Crystal & Symmetry & experiment & Functional & Result \\
\hline
gadolinium bismuth bromide (GdBiBr$_{6}$) & C2 & - & HSE06 & calculated least direct gap 4.43 eV \\
Cu$_{2}$SnSeS$_{2}$ & Cc & - & HSE06 & calculated least direct gap 0.74 eV; calculated band gap with spin-orbit coupling 0.74 eV; density 5.03 g/cm³; energy above competing phases -6 meV/atom \\
barium strontium titanium oxide (BaSrTi$_{2}$O$_{6}$) & P4/mmm & BaSrTi2O6 (alloy, Pm-3m): smallest direct gap = 3.96 eV (film, optical transmittance) & r2SCAN & calculated least direct gap 2.42 eV \\
ZnBeGe2N4 & Pc & - & HSE06 & calculated least direct gap 4.04 eV; density 5.60 g/cm³; energy above competing phases 26 meV/atom \\
CdSO4 (cadmium sulphate) & Cmcm & - & HSE06 & calculated least direct gap 5.42 eV \\
tetragonal BaWO$_{4}$ & - & - & HSE06 & calculated least direct gap 6.38 eV; calculated band gap with spin-orbit coupling 6.27 eV \\
Al(IO$_{3}$)$_{3}$ & P6$_{3}$ & - & HSE06 & calculated least direct gap 5.04 eV; calculated band gap with spin-orbit coupling 4.85 eV \\
smirnite (Bi$_{2}$O$_{2}$(TeO$_{3}$)) & - & band gap = 3.21 eV, density = 7.78 g/cm³ (smirnite, specific gravity) & HSEsol & calculated least direct gap 3.22 eV; calculated band gap with spin-orbit coupling 3.12 eV; density 8.04 g/cm³; energy above competing phases -35 meV/atom \\
GeAs4Se7 & P-3m1 & - & HSE06 & calculated least direct gap 0.55 eV; calculated band gap with spin-orbit coupling 0.47 eV \\
BaO3 & Aea2 & - & HSE06 & calculated least direct gap 4.49 eV; calculated band gap with spin-orbit coupling 4.49 eV \\
elpasolite Cs2LiLaCl6 & Fm-3m & - & HSE06 & calculated least direct gap 6.32 eV \\
gadolinium indium oxide (Gd$_{3}$InO$_{6}$) & R$\bar{3}$ & - & HSE06 & calculated least direct gap 5.20 eV; calculated band gap with spin-orbit coupling 4.96 eV \\
WCdMg$_{2}$O$_{6}$ & R3, #146 & - & HSE06 & calculated least direct gap 4.38 eV \\
Hf3TiO8 & P-1 & - & HSE06 & calculated least direct gap 4.66 eV \\
B2 SrTe & - & SrTe (Fm-3m): smallest direct gap = 3.6 eV (optical spectroscopy) & HSE06 & calculated least direct gap 1.06 eV; calculated band gap with spin-orbit coupling 1.05 eV \\
kesterite Ag2ZnGeS4 & I-4 & Ag2ZnGeS4 (tetragonal, I-42m): band gap = 2.5 eV & HSE06 & calculated least direct gap 2.16 eV \\